Computed values

rev-vdW-DF2 predicts that trigonal FeTe2 (#164) (remark: not the ground state) has an enthalpy of formation of -0.09 eV per atom. Experimentally, FeTe2 (ε, Pnnm) has a formation enthalpy of -17.3 kcal/mol (298 K).
GGA-PBE predicts that KNaCoF4 (Fmm2) has an atomic volume of 14.9 A^3/atom.
GGA-PBEsol gives hexagonal Hf3Ru3As2P (#174) (-3% biaxial strain in the (11-20) plane) an atomic volume of 15.0 A^3/atom.
PET-OMat-S (machine-learned potential) predicts that orthorhombic InGa2P3 (#44) has a Θ_D (elastic) of 360.9 K.
r²SCAN gives trigonal SrGaAl2Si (#164) (-2% uniaxial strain along [1-100]) a cell parameter a of 4.116 Å, a unit-cell parameter c of 15.49 Å, a mass per unit volume of 3.445 g/cc, an average nearest-neighbor distance ⟨d_NN⟩ of 2.675 Å, a shortest Al–neighbor distance in the first coordination shell of 2.525 Å and a longest Al–X distance (X = first-shell neighbor) of 2.947 Å.
GGA-PBEsol predicts that orthorhombic PtCu2Al3 (#42) has an enthalpy of formation of -0.33 eV per atom.
GGA-PBE gives CdZnO2 (R3m) an atomic volume of 14.6 A^3/atom.
MS2 gives an ultrathin sheet of SnGeS2 an electron affinity of 3.88 eV.
r²SCAN predicts that tetragonal MgZnO2 (#123) (+3% biaxial strain in the (001) plane) has an atomic volume of 9.9 A^3/atom.
GW (G0W0 from PBE) predicts that tetragonal WO3 (#129) (-3% biaxial strain in the (110) plane) has a theoretical electronic band gap of 1.16 eV. When unstrained WO3 (phase not stated) is measured, the band gap is 2.7 eV (indirect, approximate).
DFT-LDA gives δ1-MoN an atomic volume of 9.8 A^3/atom. In experiments on MoN (P63mc), the volume is 10.01 Å³/atom (diffraction).
PBE+U gives monoclinic NaFeTi2F11 (#12) a largest on-site spin moment of 3.790 μ_B.